First-principles data

Li2PbI4 (I4/mmm) by r2SCAN+rVV10 => magnetic moment 0.00 μB per atom
CoFeSe4 (P21/c) by DFT (r2SCAN) => magnetic moment 0.17 μB per atom
RbI (F-43m) by rev-vdW-DF2 => volume 69.2 Å³ per atom; vs lab value: RbI (Fm-3m): volume = 49.47 Å³/atom (diffraction)
CrNb2O6 (Cmmm) by r2SCAN+U => density 4.61 g/cm³, energy above competing phases 148 meV/atom